First-principles data

r2SCAN meta-GGA gives SnGeSi2O8 in Pm a theoretical direct gap E_g,dir of 3.151 eV.
GW (G0W0 from PBE) predicts that diamond-structure Si (at 8 gigapascals) has a theoretical direct gap E_g,dir of 3.248 eV. Experiment gives Si (Fd-3m) at ambient pressure a smallest direct gap of 3.4 eV (298 K, at Γ).
HSE06@PBE predicts that CdSSeZn in Pmm2, orthorhombic (biaxial ε_∥ = -0.8%, (001) plane) has a theoretical direct gap E_g,dir of 1.752 eV. As measured, Cd0.5Zn0.5S0.5Se0.5 (wurtzite, P63mc) has a band gap of 2.43 eV (film, 300 K, optical transmission).
DFT (PBE) gives Ba₂O₆ScTa in P4/mmm, tetragonal (-3.6% (001) biaxial strain, out-of-plane dimension fixed) a theoretical direct gap E_g,dir of 1.155 eV. When unstrained Ba2O6ScTa (Fm-3m) is measured, the band gap is 4.66 eV (powder, diffuse reflectance).
HSE06 hybrid DFT predicts that beta-Li₃O₄P (at 3 gigapascals) has a theoretical direct gap E_g,dir of 8.320 eV. Experiment gives Li3O4P (Pnma) at ambient pressure an optical gap of 8.16 eV (single crystal, 293 K, optical absorption edge at K = 100 cm-1).
PBE0 predicts that Ru4Ge3Si in R3 (remark: doubtful: the step to a band edge, which was taken from another method's bands, may not hold here) has a theoretical direct gap E_g,dir of 1.377 eV.
HSE06 hybrid DFT predicts that a free-standing 2D crystal of Al₂H₈Mg has a theoretical direct gap E_g,dir of 6.155 eV.
SCAN gives α-KHF2 in I4/mcm a theoretical direct gap E_g,dir of 7.614 eV.
HSE06@PBE gives MoS₃TeW in P3m1, trigonal (biaxial ε_∥ = -4.5%, (0001) plane) a theoretical direct gap E_g,dir of 1.393 eV.
rSCAN predicts that Al₂As₂GaP in P3m1, trigonal (biaxial ε_∥ = +0.75%, (0001) plane) has a theoretical direct gap E_g,dir of 1.579 eV.
WC gives As₄Si₃ in P31c, trigonal (biaxial ε_∥ = -1.2%, (0001) plane) a theoretical direct gap E_g,dir of 0.292 eV.
r2SCAN meta-GGA gives Ga2AlP3 in P3m1 a theoretical direct gap E_g,dir of 1.901 eV.
r2SCAN meta-GGA predicts that SnO2 in Imma has a theoretical direct gap E_g,dir of 2.469 eV. As measured, SnO2 (rutile, P42/mnm) has a band gap of 3.62 eV (298 K).
PBE0@PBE gives a free-standing 2D crystal of BiSbSeTe₂ (uniaxial ΔL/L_0 = +1.5% along the in-plane direction orthogonal to a shortest lattice vector) a theoretical direct gap E_g,dir of 1.876 eV.
GW (G0W0 from LDA) predicts that Al₃AsP₂ in P3m1, trigonal (biaxial ε_∥ = +0.75%, (10-10) plane) has a theoretical direct gap E_g,dir of 2.817 eV.
HSE06@PBE gives Nb2O5 in Pmm2 a theoretical direct gap E_g,dir of 3.951 eV. When Nb2O5 (orthorhombic T-phase, Pbam) is measured, the band gap is 3.42 eV (powder, UV-vis spectroscopy).